Computed values

crystal & space group & system & lab value & theory & remark & result \\
\hline
Y$_{2}$ZnSi & Amm2 & on the lattice of Y2ZnAl & - & DFT (r2SCAN) & - & average nearest-neighbour interatomic distance 2.889 Å; ⟨d$_{NN}$⟩ (Si site, 2-fold coordination) 2.753 Å \\
NaAg$_{2}$ScCl$_{6}$ & R$\bar{3}$ & +2% uniaxial strain along [1-100] & - & hybrid DFT (HSE06) & - & stress along the uniaxial loading direction (positive for tension) 0.546 GPa \\
K2NaI2Br & Immm & - & - & rSCAN & doubtful: it includes the strain energy of another functional's geometry & ΔH$_{f}$ -1.80 eV atom⁻¹ \\
Ti$_{2}$GaC & R3m & - & - & DFT (PBEsol) & without LO-TO splitting & highest-frequency Γ mode without LO–TO splitting 669 cm⁻¹ \\
15R-ZnS & - & +0.8% biaxial strain in the (0001) plane & unstrained ZnS (F-43m): electronic permittivity = 5.13; unstrained ZnS (cubic, F-43m): refractive index = 2.3 (at 1060 nm, 298 K); unstrained ZnS (wurtzite, P63mc): size of the birefringence = 0.02 & DFT (PBEsol) & - & lowest q = 0 optical phonon frequency ν$_{opt}$ (minus sign if imaginary) 48.44 cm⁻¹; orientationally averaged electronic relative permittivity ε$_{r}$,∞ 6.038; mean long-wavelength refractive index 2.457; refractive index difference n$_{e}$ − n$_{o}$ 0.008 \\
ZrIrZnIn & F$\bar{4}$3m & - & - & DFT (PBEsol) & - & ΔH$_{f}$ -0.45 eV atom⁻¹ \\
2H-WSe$_{2}$ & - & -3% uniaxial strain along [0001], other dimensions held & - & rev-vdW-DF2 & - & strain energy per atom 3.750 meV atom⁻¹; stress along the uniaxial loading direction (positive for tension) -2.018 GPa \\
Ti$_{3}$Ta$_{6}$MoW$_{2}$ & Immm & - & - & EAM (force field) & - & B$_{0}$ 184 GPa \\
monoclinic ordered PbSnTe$_{0.5}$S$_{0.5}$Se & Pm, #6 & - & - & LAK & doubtful: it includes the strain energy of another functional's geometry & ΔH$_{f}$ -0.47 eV atom⁻¹ \\
FeS & P6$_{3}$/mmc & - & - & DFT (r2SCAN) & - & average DOS within approximately ±0.4 eV of the Fermi level 0.857 states/eV per atom; highest Gamma-point phonon wavenumber of the calculated cell 390.9 cm⁻¹ \\
TaZn6Al & P4/mmm & - & - & MACE-MPA-0 (machine-learned potential) & without LO-TO splitting & highest-frequency Γ mode without LO–TO splitting 240 cm⁻¹ \\
BaPb$_{4}$SnS$_{6}$ & C2/m & - & - & hybrid DFT (HSE06) & - & highest Gamma-point phonon wavenumber of the calculated cell 242.4 cm⁻¹; energy of mixing ΔE$_{mix}$ (reference states: Ba$_{5}$SnS$_{6}$ and Pb$_{5}$SnS$_{6}$, both in space group C2/m) 3.722 meV atom⁻¹ \\